Simulation summary

| crystal | symmetry | case | method | remark | ω_max(Γ) [cm^-1] | measured |
|---|---|---|---|---|---|---|
| SnSiO₄ | F4̄3m | - | SevenNet-l3i5 (machine-learned potential) | without LO-TO splitting | 1042 | - |
| WMoS₄ | P6̄m2 | at 0.5 GPa | GFN1-xTB (tight binding) | without LO-TO splitting | 447 | - |
| SrPd₂As₂ | I4/mmm | - | DFT (PBE) | without LO-TO splitting | 189 | - |
| ScSbSeTe2 | - | sheet, +2% biaxial strain in its plane | r2SCAN meta-GGA | without LO-TO splitting | 239 | - |
| Sr₂NF (strontium nitride fluoride) | R3̄m | - | DFT (PBE) | without LO-TO splitting | 414 | - |
| Pb₂ZrTiO₆ (lead zirconate titanate 50/50) | Pmm2 | - | MACE-MPA-0+D3(BJ) (machine-learned potential) | without LO-TO splitting | 702 | - |
| TaTi₃Si₄ | Pmmm | - | PET-OMAD-S (machine-learned potential) | without LO-TO splitting | 394 | - |
| Hg₂Cd₂SeTe₃ | Pmmm | - | PET-OMat-S (machine-learned potential) | without LO-TO splitting | 121 | - |
| LiAg₂ | P6/mmm | - | PET-OMat-S (machine-learned potential) | without LO-TO splitting | 216 | - |
| H₂NiO₂ | P3̄m1 | at 1 GPa | r²SCAN+rVV10 | without LO-TO splitting | 3751 | H2NiO2 (beta, brucite type, P-3m1) at ambient pressure: highest zone-centre phonon 3636 cm⁻¹ (powder, 300 K, FTIR transmission) |
| Ca2ZrTaO6 | P4/mmm | - | MACE-MPA-0 (machine-learned potential) | without LO-TO splitting | 715 | - |
| TaWMoN₃ | R3 | +0.75% biaxial strain in the (0001) plane | DFT (PBE) | without LO-TO splitting | 530 | - |
| K₄SnTe₄ | P4̄3m | - | SevenNet-0 (machine-learned potential) | without LO-TO splitting | 145 | - |
| B2 TiPt | Pm-3m | at 6 GPa | MEAM (force field) | without LO-TO splitting | 276 | - |
| fluorite-type Al₂Cu | - | -1.5% biaxial strain in the (001) plane | EAM (force field) | without LO-TO splitting | 344 | - |
| YAgTe2 | P-421m | +2% uniaxial strain along [110], other dimensions held | DFT (PBEsol) | without LO-TO splitting | 177 | - |
| MgZnO₂ | P3̄m1 | +2.4% uniaxial strain along [11-20] | PET-MAD-S 1.6 (machine-learned potential) | without LO-TO splitting | 662 | - |
| L12 TaCo₃ | Pm3̄m | - | DFT (PBEsol) | without LO-TO splitting | 270 | - |
| K2CuBiBr6 | Fm-3m | at 1 GPa | PET-MAD-S 1.6 (machine-learned potential) | without LO-TO splitting | 204 | - |
| GeO₂ (germanium(IV) oxide) | Fddd | - | DFT (PBEsol) | without LO-TO splitting | 1072 | GeO2 (rutile-type, P42/mnm): highest zone-centre phonon 873 cm⁻¹ (300 K, micro-Raman spectroscopy) |
| Sc₃InN₄ | P4/mmm | +1% uniaxial strain along [100] | DFT (PBEsol) | without LO-TO splitting | 615 | - |
| Tl2ZnZrS4 | C2/m | - | MACE-MPA-0 (machine-learned potential) | without LO-TO splitting | 289 | - |
| Sc3AlN4 | I4/mmm | - | r2SCAN meta-GGA | without LO-TO splitting | 613 | - |
| Al₄SbAs₃ | P4̄3m | - | DFT (PBE) | without LO-TO splitting | 380 | - |
| VFe2Al | Fm-3m | -4.5% uniaxial strain along [001] | DFT (PBE) | without LO-TO splitting | 411 | - |
| BeNi | Pm3̄m | +1.6% biaxial strain in the (001) plane | DFT (PBEsol) | without LO-TO splitting | 492 | - |
| AuCl (aurous chloride) | P4₂/ncm | - | PBE+D3(BJ) | without LO-TO splitting | 332 | - |
| In3P2Sb | I-4m2 | at 4.5 GPa | DFT (PBEsol) | without LO-TO splitting | 328 | In3P2Sb (alloy, F-43m): highest zone-centre phonon 295 cm⁻¹ (film, room-temperature Raman scattering) |
| CaMgGe | F4̄3m | - | SevenNet-0 (machine-learned potential) | without LO-TO splitting | 209 | - |
| Ga₂TeSe | R3m | -1.5% biaxial strain in the (0001) plane | DFT-LDA | without LO-TO splitting | 300 | - |
| MgCd2Mn3Te6 | P4/mmm | - | MACE-MPA-0 (machine-learned potential) | without LO-TO splitting | 195 | - |
| ZrTiGeSi3 | C2 | - | PET-MAD-S 1.6 (machine-learned potential) | without LO-TO splitting | 372 | - |